Calculated properties

We ran DFT (PBE) on C₂SiZr (space group P6₃mc) and found that its computed smallest valence-to-conduction band gap at the same k-point is 0.699 eV. We ran RPBE+U on HfZrO4 (space group I-4m2) and found that its computed smallest valence-to-conduction band gap at the same k-point is 4.397 eV. We ran r2SCAN meta-GGA on Cd3Al2Si3C2 (space group P-6m2) (at 3 GPa) and found that its a is 3.660 angstrom, its unit cell dimension c is 14.94 angstrom, its mass per unit volume is 4.787 g/cc, its average nearest-neighbor distance ⟨d_NN⟩ is 2.175 angstrom and its first-shell ⟨d⟩ at the Si site is 2.017 angstrom. We ran GW (G0W0 from PBEsol) on Al₃InSb₄ (space group Pmm2) and found that its computed smallest valence-to-conduction band gap at the same k-point is 1.251 eV. When palladosilicide (Pd₂Si) (under biaxial strain of -3% in the (0001) plane, other dimensions fixed) is calculated with r2SCAN meta-GGA, the computed bandgap energy is 0.00 eV. In experiments on unstrained Pd2Si (P-62m), the band gap is 0 eV (a metal, no gap). When B₄GaN₄P (space group R3m) is calculated with DFT-LDA, the V/N is 7.9 Å³ per atom. When SnGeSeTe (space group Pmn21) (+2% uniaxial strain along [001]) is calculated with DFT-LDA, the computed smallest valence-to-conduction band gap at the same k-point is 0.562 eV. We ran DFT (PBEsol) on an isolated sheet of OPb and found that its ionization potential is 4.62 eV. When NbO₄Ti (space group Pca2₁) is calculated with DFT (PBEsol), the computed bandgap energy is 0.00 eV. We ran DFT (PBEsol) on c-BP and found that its ε(0) is 9.5. As measured, it has a static permittivity of 11 (zincblende, 300 K). We ran DFT (PBEsol) on Al₂Ga₂GeO₈ (space group Cm) (+2% uniaxial strain parallel to [001]) and found that its computed smallest valence-to-conduction band gap at the same k-point is 2.921 eV. When TiAl2 (space group Cmmm) (+1.5% uniaxial strain along [001]) is calculated with DFT (PBEsol), the mean density of states in a window of roughly ±0.2 eV centred on E_F is 0.434 states/eV per atom, the ΔE vs. the undeformed cell is 1.690 meV per atom and the stress along the uniaxial loading direction (positive for tension) is 2.375 GPa. We ran revPBE+D3(BJ) on Al₅P₄Sb (space group Imm2) and found that its reciprocal of the direction-averaged inverse hole effective mass is 0.354 m₀. We ran DFT-LDA on Cd₂SeTe (space group R3m) and found that its bulk modulus B_0 is 50 GPa. We ran PW91 on CoRu (space group Pm3̄m) and found that its magnetic moment per atom is 0.79 μB per atom. When Se₃TaTeW (space group P3m1) (under biaxial strain of +2.4% in the (0001) plane, other dimensions fixed) is calculated with DFT (PBE), the mean density of states in a window of roughly ±0.2 eV centred on E_F is 0.475 states/eV per atom. We ran PET-MAD-S 1.6 (machine-learned potential) on B2NP (space group P-4m2) (Pm order with 67% unlike pairs) and found that its ΔE relative to the R3m configuration is -10.33 meV per atom. When CHfNTi (space group P4/mmm) (-2.4% isotropic strain within the (100) plane) is calculated with DFT (PBE), the V/N is 10.8 Å³ per atom. When Al₂MnO₆Ti (space group R3) is calculated with DFT (PBEsol) (remark: doubtful), the effective mass of electrons is 3.13 m₀. When Al₂GaInO₆ (space group P3̄m1) is calculated with DFT (PBEsol), the ΔH_f is -2.42 eV/atom. When Au2PbP2 (space group Cmcm) is calculated with MACE-MPA-0 (machine-learned potential), the V/N is 21.7 Å³ per atom. When it is measured, the volume is 20.64 Å³/atom (diffraction). We ran DFT (PBEsol) on Br₄GeSr₄ (space group P4̄3m) and found that its mass per unit volume is 3.445 g/cc, its average nearest-neighbor distance ⟨d_NN⟩ is 3.056 angstrom, its a is 7.100 angstrom and its avg. NN distance at the Sr site (5 neighbors) is 3.086 angstrom. We ran RPBE+D3 on Cu₄MgSn (space group F4̄3m) (pressurized to 8 GPa) (remark: doubtful) and found that its mean density of states in a window of roughly ±0.2 eV centred on E_F is 0.141 states/eV per atom. We ran GW (G0W0 from PBE) on Al₄AsP₃ (space group Cm) (+3.6% isotropic strain within the (001) plane) and found that its computed smallest valence-to-conduction band gap at the same k-point is 2.127 eV.